First-principles data

We ran DFT (PBEsol) on AlGaN5Y3 (space group R3m, rhombohedral) and found that its lowest optical phonon at the zone centre (negative if imaginary) is 22.13 cm⁻¹. When LaSiZn (space group Imma, orthorhombic) is calculated with DFT (PBEsol), the calculated band gap is 0.00 eV. We ran DFT (r2SCAN) on CaMgRa2Se4 (space group P2/m, monoclinic) and found that its hole mass (harmonic mean over directions) is 0.412 m_e. When SiP (space group C2/m) is calculated with rVV10 (remark: without LO-TO splitting), the highest zone-center phonon frequency is 526 cm-1. As measured, SiP (Cmc21) has a highest zone-centre phonon of 554 cm⁻¹ (polarised Raman). We ran DFT (PBEsol) on PtAg3 (space group Pm-3m) and found that its density of states within about 0.4 eV of the Fermi level is 0.330 states/eV per atom and its highest zone-centre vibration of the computed cell is 197.3 cm⁻¹. We ran SCAN on GaSeZr (space group P4/nmm, tetragonal) and found that its volume is 19.2 Å³/atom. When Ge2LaMgPt (space group I-4m2, tetragonal) is calculated with PET-OMat-S (machine-learned potential), the lowest optical phonon at the zone centre (negative if imaginary) is 64.15 cm⁻¹. We ran hybrid DFT (HSE06) on AgAuLi6O2 (space group P-6m2, hexagonal) and found that its volume is 15.6 Å³/atom. We ran DFT (r2SCAN) on B2S6SiSr (space group P1, triclinic) (at the lattice parameters of BaB2SiS6) (remark: without LO-TO splitting) and found that its highest zone-center phonon frequency is 697 cm-1. When BaCaClP (space group R3m, rhombohedral) is calculated with AM05, the hole mass (harmonic mean over directions) is 0.870 m_e. We ran PET-MAD-S 1.6 (machine-learned potential) on Mg2O3Zn (space group Immm, orthorhombic) (+3.6% [010]/[100] shear strain) and found that its energy relative to the unstrained cell is 5.040 meV/atom and its shear stress is 4.741 GPa. We ran MACE-MPA-0 (machine-learned potential) on Zn3InGaS6 (space group R3m) (remark: doubtful: the cells may differ in a second way, such as a distortion that only some of them made, so their differences needn't come from the stated change) and found that its formation energy is -0.67 eV/atom. We ran r2SCAN+SOC on CaLi2Pt (space group P4/mmm, tetragonal) (at the lattice parameters of CaPtAu2) and found that its density of states within about 0.2 eV of the Fermi level is 0.333 states/eV per atom. We ran DFT (PBEsol) on BrFr6ISe2 (space group P-6m2, hexagonal) (remark: without LO-TO splitting) and found that its highest zone-center phonon frequency is 141 cm-1. When Ba6S5Te (space group C2/m) is calculated with evGW@r2SCAN, the calculated band gap is 3.58 eV. When F6MoNaTl2 (space group Fm-3m, cubic) (under biaxial strain of +1% in the (111) plane) is calculated with hybrid DFT (HSE06) (remark: without LO-TO splitting), the highest zone-center phonon frequency is 521 cm-1. We ran vdW-DF3-opt2 on CNb (space group Cmcm, orthorhombic) (at the lattice parameters of NbB) and found that its density of states within about 0.2 eV of the Fermi level is 0.573 states/eV per atom and its mean Fermi velocity is 5.578 10⁵ m/s. When BeZn3S4 (space group P-43m) (+0.8% uniaxial strain along [001]) is calculated with DFT (LDA), the volume is 17.3 Å³/atom. We ran DFT (PBEsol) on AlCo2Cu (space group I4/mmm, tetragonal) (remark: without LO-TO splitting) and found that its highest zone-center phonon frequency is 344 cm-1. We ran HSE12+SOC on Hf2N2Ti (space group C2/m, monoclinic) and found that its volume is 12.8 Å³/atom. When GaLaYZn (space group F-43m, cubic) (at the lattice parameters of LaYGaAl) is calculated with HSE12, the calculated band gap is 0.00 eV. When LuMn3Ti2 (space group P4/mmm, tetragonal) is calculated with MACE-MPA-0 (machine-learned potential) (remark: without LO-TO splitting), the highest zone-center phonon frequency is 206 cm-1. We ran r2SCAN+D3(BJ) on Mg3NbSbO8 (space group R3m) and found that its formation energy is -2.54 eV/atom. We ran B3LYP on AuO2F6 (space group P-1) and found that its calculated band gap is 2.36 eV.